In2Zr3S6 in C2/m, #12, (010) biaxial strain, ε = -0.75%; GGA-PBEsol; atomic volume: 22.2 Å³ per atom
AlPt2 in Pnma, #62, (100) biaxial strain, ε = +1.5%; MEAM (force field); energy relative to the unstrained structure: 6.975 meV per atom; half-trace of the in-plane stress tensor (compression negative): 5.140 GPa
nickel titanium trioxide (NiTiO3) in Pnma, #62; r²SCAN; net spin moment: 0.40 μ_B/atom; vs experiment: NiTiO3 (R-3): saturation moment per atom = 0.446 μB (in a saturating field, 1.5 K, pulsed-field magnetisation)
MnN2Se2 in P-3m1, #164; rSCAN (remark: doubtful: it includes the strain energy of another functional's geometry); enthalpy of formation: -0.39 eV atom⁻¹
HfCdCu2Se4 in P1, #1; SG4 (remark: doubtful: it includes the strain energy of another functional's geometry); E − E(I-42m ordering): 59.24 meV per atom
Tl3SbBr6 in Fm-3m; PET-OMat-S (machine-learned potential); frequency of the lowest Γ-point optical mode (negative values denote imaginary frequencies): -43.05 cm⁻¹
PtCo4 in I4/m, #87, spin spiral, turn angle 120°; vdW-DF-cx; calculated band gap: 0.00 eV
Al6CuNi2Pt3 in Cmmm, #65; AM05 (remark: doubtful: it includes the strain energy of another functional's geometry); enthalpy of formation: -0.71 eV atom⁻¹
NaMnO2 in P2/c, +1.5% uniaxial strain along [001]; HSE; net spin moment: 0.00 μ_B/atom
Pb4S2SeTe in P3m1, #156; r²SCAN (remark: without LO-TO splitting); top zone-centre optical mode: 220 cm⁻¹
AlCuF6 in R-3, #148; HSE; calculated band gap: 3.63 eV
TiCaGeO5 in C2/c, #15; GGA-PBEsol; calculated E_g (direct): 2.880 eV
PtCo4Fe in P6/mmm, #191; HSE (remark: doubtful: it includes the strain energy of another functional's geometry); enthalpy of formation: -0.19 eV atom⁻¹
W3MoSe4Te4 in Pm, +3% biaxial strain in the (001) plane, other dimensions held; r2SCAN+D3(BJ); D(E) averaged from about 0.4 eV below to about 0.4 eV above E_F: 0.274 states/eV per atom; energy relative to the unstrained structure: 25.52 meV per atom; half-trace of the in-plane stress tensor (compression negative): 5.360 GPa
C4H12Si in Pnma, #62; CHGNet 0.3.0+D3(BJ) (machine-learned potential); atomic volume: 7.7 Å³ per atom
BiSr2RbO5 in Immm, #71; SevenNet-l3i5 (machine-learned potential); frequency of the lowest Γ-point optical mode (negative values denote imaginary frequencies): 51.78 cm⁻¹